DFT results

crystal & space group & system & theory & volume [Å³ per atom] & expt. \\
\hline
HfNb₂WC₃ & No. 160 & P = 6 GPa & DFT-PBEsol & 12.0 & - \\
HfV₂Se₆ & No. 12 & - & r2SCAN+rVV10 & 22.2 & - \\
anti-NiAs-type NbN & - & -1.5% [112̄0] uniaxial strain & PET-OMat-S (machine-learned potential) & 10.9 & unstrained NbN (P63/mmc): volume = 10.55 Å³/atom (diffraction) \\
Cs₂MgSi & No. 63 & - & SOGGA & 39.5 & - \\